We ran DFT (PBE) on α-quartz SiO2 in P3221 and found that its calculated smallest direct gap is 6.076 eV. Measurements on SiO2 (P42/mnm) find an optical gap of 8.75 eV (single crystal, 290 K, optical absorption threshold). We ran DFT (PBE) on hexagonal Co12Lu2P7 in P-6 and found that its formation energy is -0.8 eV per atom. We ran r²SCAN+D3(BJ) on body-centered cubic Na and found that its volume is 35 Å³ per atom. In experiments on it, the volume is 37.98 Å³/atom (78 K, diffraction). We ran WC on marcasite-type FeSe2 and found that its calculated band gap is 0.3 eV. As measured, it has a band gap of 1.0 eV (orthorhombic). We ran PBEsol+D3(BJ) on beta-Ga2O3 in C2/m (remark: doubtful: it includes the strain energy of another functional's geometry) and found that its formation energy is -2.0 eV per atom. Experimentally, it has a formation enthalpy of -1089 kJ/mol, or -2.257 eV/atom (298.15 K). When LiAuTe in Cmcm is calculated with TPSS (remark: doubtful: it includes the strain energy of another functional's geometry), the formation energy is -0.4 eV per atom. When TiNbMoAl in F-43m is calculated with PET-OMat-S (machine-learned potential), the shear modulus (Hill average) is 39.19 GPa, the Young's modulus (Hill average) is 108.7 GPa, the elastic constant C11 is 189.9 GPa, the elastic constant C12 is 145.3 GPa, the elastic constant C44 is 57.15 GPa and the Poisson's ratio (Hill average) is 0.387. We ran DFT (PBEsol) on wurtzite MgO in P6_3mc (under uniaxial strain of +1.6% in the [11-20] direction) and found that its lattice constant a is 3.329 Å, its lattice constant c is 4.875 Å, its density is 2.846 g/cm³, its mean distance to the nearest neighbour is 1.975 Å, its shortest distance from O to its first shell of neighbours is 1.975 Å and its longest distance from O to its first shell of neighbours is 2.001 Å. In experiments on unstrained MgO (Fm-3m), the density is 3.58 g/cm³ (Irtran 5). We ran MACE-MPA-0+D3(BJ) (machine-learned potential) on monoclinic Cd4STe7Zn4 in Cm (-1% isotropic strain within the (100) plane) and found that its energy relative to the unstrained cell is 0.992 meV/atom and its mean in-plane stress, positive in tension is -0.534 GPa. We ran PBE+D3(BJ) on trigonal ordered NbS0.5Se1.5 in P3m1 and found that its density is 6.119 g/cm³, its mean distance to the nearest neighbour is 2.549 Å, its lattice constant a is 3.390 Å, its lattice constant c is 12.40 Å and its mean distance from the Nb site to its 6 nearest neighbours is 2.561 Å. When monoclinic C5GeSi2 in Cm is calculated with r2SCAN meta-GGA, the calculated band gap is 1.5 eV. We ran DFT (PBE) on trigonal CHfN2Ti2 in P3m1 (at the lattice parameters of HfZr2CN2) and found that its density of states within about 0.2 eV of the Fermi level is 0.442 states/eV per atom. We ran PET-OMat-S (machine-learned potential) on Ti3NbNi2Al6 in P2/m and found that its volume is 15 Å³ per atom. We ran PBE+D3(BJ) on Al4TeSe2S in R3m and found that its hole mass (harmonic mean over directions) is 0.310 m_e. We ran r2SCAN meta-GGA on hexagonal CSn in P6_3mc and found that its density is 6.743 g/cm³, its mean distance to the nearest neighbour is 2.186 Å, its lattice constant a is 3.570 Å, its lattice constant c is 17.50 Å and its mean distance from the Sn site to its 4 nearest neighbours is 2.187 Å. We ran DFT (PBEsol) on rhombohedral Co3PtS2Sn in R-3m (under uniaxial strain of -0.8% in the [0001] direction) and found that its volume is 14 Å³ per atom. When monoclinic CdHg5S6 in Pm ((001) in-plane biaxial strain of -2.25%, no out-of-plane cell relaxation) is calculated with r2SCAN meta-GGA (remark: doubtful: so small a gap may close between the k-points), the calculated band gap is 0.0 eV. We ran DFT (PBEsol) on tetragonal ordered CsCl0.5Br0.5 in P4/mmm (+1.5% isotropic strain within the (001) plane) and found that its calculated smallest direct gap is 4.547 eV. We ran DFT-LDA on WMoSe4 in P21/m (-1.2% uniaxial strain along [100]) and found that its energy relative to the unstrained cell is 1.811 meV/atom and its uniaxial stress, positive in tension is -2.401 GPa. When monoclinic Ir2NiPtSi4 in Pm (-0.8% isotropic strain within the (100) plane) is calculated with DFT (PBE), the volume is 14 Å³ per atom. When trigonal AlGaIn2SSe3 in P3m1 (under uniaxial strain of -1.6% in the [1-100] direction) is calculated with HSE06@PBE, the calculated smallest direct gap is 1.441 eV. When orthorhombic B5P6Sc in Amm2 is calculated with DFT (PBE), the density of states within about 0.4 eV of the Fermi level is 0.207 states/eV per atom. When hexagonal AlTi in P-6m2 (+3% isotropic strain within the (0001) plane) is calculated with DFT (PBE), the strain normal to the (0001) plane is -1.931 %. When a nanosheet of ordered MoS0.5Se1.5 (uniaxial Δa/a_0 = +1.6%, with a the shortest lattice vector) is calculated with r2SCAN meta-GGA, the calculated smallest direct gap is 1.653 eV. We ran PBE+D3 on rock-salt InN in Fm-3m (starting from the Cmcm structure) (remark: doubtful: it includes the strain energy of another functional's geometry) and found that its energy relative to the zinc blende structure is 172.8 meV/atom. When rhombohedral O3SiZn in R32 (under uniaxial strain of -1% in the [0001] direction) is calculated with DFT (PBEsol), the lattice constant a is 4.927 Å, the lattice constant c is 12.65 Å, the density is 5.302 g/cm³, the mean distance to the nearest neighbour is 1.835 Å, the shortest distance from Si to its first shell of neighbours is 1.786 Å and the longest distance from Si to its first shell of neighbours is 1.842 Å. As measured, unstrained O3SiZn (ilmenite, R-3) has a density of 5.253 g/cm³ (X-ray density, powder X-ray diffraction). When tetragonal CaO2SeTi in P4/mmm is calculated with MACE-MPA-0 (machine-learned potential), the elastic constant C44 is 25.79 GPa, the Poisson's ratio (Hill average) is 0.264, the longitudinal speed of sound in a polycrystal is 6.520 km/s, the transverse speed of sound in a polycrystal is 3.695 km/s and the elastic Debye temperature is 485.9 K. When rhombohedral HfMg2O6Ti in R3 is calculated with DFT (PBEsol), the elastic constant C33 is 240.5 GPa, the elastic constant C44 is 75.39 GPa, the Poisson's ratio (Hill average) is 0.283, the longitudinal speed of sound in a polycrystal is 6.911 km/s, the transverse speed of sound in a polycrystal is 3.801 km/s and the elastic Debye temperature is 571.5 K. When monoclinic HfN8PbSi4 in Pm is calculated with GFN1-xTB (tight binding) (remark: doubtful), the hole mass (harmonic mean over directions) is 1.881 m_e. We ran DFT (PBEsol) on Cd2PbSnS4 in Cmmm and found that its formation energy is -0.5 eV per atom. We ran r²SCAN+D3(BJ) on trigonal GeHg2O5Sn in P3m1 and found that its volume is 15 Å³ per atom. When In2AlAs2Bi in P3m1 (at 3 GPa) is calculated with DFT-LDA, the density of states within about 0.2 eV of the Fermi level is 0.111 states/eV per atom.